cubic MgPb2TeO6: calculated and measured properties

Lattice constant a: calculated: GGA-PBE 8.073 Å; r²SCAN 7.985 Å | lab: 7.984 Å (cubic, 220 K)
Volume: calculated: SevenNet-l3i5 (machine-learned potential) 13.16 Å³/atom; r2SCAN+rVV10 12.56 Å³/atom; r²SCAN 12.73 Å³/atom; GGA-PBEsol 12.67 Å³/atom; CHGNet 0.3.0 (machine-learned potential) 13.16 Å³/atom; HSE06+D3 12.3 Å³/atom; the RPA on the volume (on PBE's orbitals) 12.68 Å³/atom; r2SCANh 12.61 Å³/atom; GGA-PBE 13.15 Å³/atom; HSE06 12.68 Å³/atom; PET-OMAD-S (machine-learned potential) 13 Å³/atom; LAK 13.04 Å³/atom; TPSS 12.73 Å³/atom; MACE-MPA-0 (machine-learned potential) 13.22 Å³/atom | lab: 12.79 Å³/atom (diffraction); 12.72 Å³/atom (diffraction)
Highest zone-center phonon (calculated without LO-TO splitting): calculated: GGA-PBEsol 753.6 cm⁻¹; HSE06 789 cm⁻¹; CHGNet 0.3.0 (machine-learned potential) 722.9 cm⁻¹; PET-OMAD-S (machine-learned potential) 749.4 cm⁻¹; r²SCAN 769.8 cm⁻¹; GGA-PBE 728.5 cm⁻¹ | lab: 761 cm⁻¹ (powder, Raman)